A sheet of InSbS3 (C2/m) (2 layers) was studied in HISS, where its calculated band gap equals 2.07 eV.

Within MS-PBEl, CoTe2 (No. 12) is found to have a calculated band gap of 0.00 eV. When CoTe2 (Pnnm) is measured, the band gap is 0 eV (a metal, no gap).

Within PBEsol, a (0001) film of IrZn2Ge (about 8 Å thick (on the ordered crystal's own axes), with Cd for the outermost Zn) is found to have a calculated band gap of 0.00 eV.

Within HSE06, Y2Sc4AlIn3N10 (No. 5) is found to have a calculated band gap of 2.33 eV.

Within HSEsol, a (100) film of Tl2HSBr (about 12 Å thick (on the ordered crystal's own axes)) is found to have a calculated band gap of 2.49 eV.

Within MS1, the (001) surface of YPdAl (Pnma) (15.3 Å film) is found to have a calculated band gap of 0.00 eV.

PbSe (P63/mmc) was studied in HSE06, where its calculated band gap equals 0.16 eV. As measured, PbSe (phase not stated) has a band gap of 0.27 eV (bulk).

Within r2SCAN, a (001)-oriented FeNi2 surface (No. 63) (t_film = 3.5 Å) is found to have a calculated band gap of 0.00 eV.